First-principles data

According to r2SCAN+D3, A15 Ti3Ir [Pm-3n, no. 223] has an atomic volume of 15.4 Å3/atom. Experimentally, it has a volume of 15.64 Å³/atom (diffraction).